{"compound": "Co₂PdPt intermetallic", "space_group": "P2₁/m", "method": "PBEsol", "cell volume per atom [Å³ per atom]": 13}
{"compound": "barium niobium tin selenide (Ba₂NbSnSe₆)", "space_group": "P4/mmm", "method": "PBEsol", "cell volume per atom [Å³ per atom]": 28}
{"compound": "PtCu3", "space_group": "Pm-3m", "system": "at 5 GPa", "method": "PBE", "cell volume per atom [Å³ per atom]": 13}
{"compound": "tantalum tin sulfide (Ta₃SnS₆)", "space_group": "P6₃/mcm", "method": "PBEsol", "cell volume per atom [Å³ per atom]": 21}
{"compound": "Ge₂SiC", "space_group": "P3m1", "system": "under 16 GPa pressure", "method": "LDA", "cell volume per atom [Å³ per atom]": 15}
{"compound": "CuAu-ordered AlGaAs2", "space_group": "P-4m2", "method": "PBEsol", "cell volume per atom [Å³ per atom]": 23}
{"compound": "Li₅PS₄Cl₂", "space_group": "Amm2", "system": "uniaxial strain ε = +0.75% along [010]", "method": "LDA", "cell volume per atom [Å³ per atom]": 17}
{"compound": "copper aluminum gallium oxide (Cu₂AlGaO₄)", "space_group": "P-31m", "method": "PBEsol", "cell volume per atom [Å³ per atom]": 10}
{"compound": "CdI2-type hafnium disulfide", "method": "LDA", "cell volume per atom [Å³ per atom]": 21}
{"compound": "SiC₃", "space_group": "Imm2", "system": "uniaxial strain ε = +3% along [100]", "method": "PBEsol", "cell volume per atom [Å³ per atom]": 8}
{"compound": "sodium tin tungsten oxide (Na₂SnWO₆)", "space_group": "R-3", "method": "PET-OMat-S (machine-learned potential)", "cell volume per atom [Å³ per atom]": 12}
{"compound": "ordered MgS₀.₅Se₀.₅", "space_group": "P3m1", "method": "LDA", "cell volume per atom [Å³ per atom]": 24}
{"compound": "calcium bismuth iodide (CaBiI)", "space_group": "Fmmm", "system": "under 4 GPa pressure", "method": "MACE-MPA-0 (machine-learned potential)", "remark": "doubtful: it relaxed to a cell whose proportions differ from the given one's by over 8%", "cell volume per atom [Å³ per atom]": 31}
{"compound": "indium gallium aluminum oxide (In₂GaAlO₆)", "space_group": "Cm", "system": "under biaxial strain of -1% in the (001) plane", "method": "SevenNet-l3i5+D3(BJ) (machine-learned potential)", "cell volume per atom [Å³ per atom]": 12}
{"compound": "PdAu₆AgIn₂ intermetallic", "space_group": "P3m1", "system": "under 2 GPa pressure", "method": "SevenNet-l3i5 (machine-learned potential)", "cell volume per atom [Å³ per atom]": 20}
{"compound": "monoclinic InGaO3", "space_group": "C2/m", "system": "+1.6% biaxial strain in the (001) plane", "method": "PBEsol", "cell volume per atom [Å³ per atom]": 13, "expt.": "unstrained InGaO3 (P63/mmc): volume 11.42 Å³/atom (diffraction)"}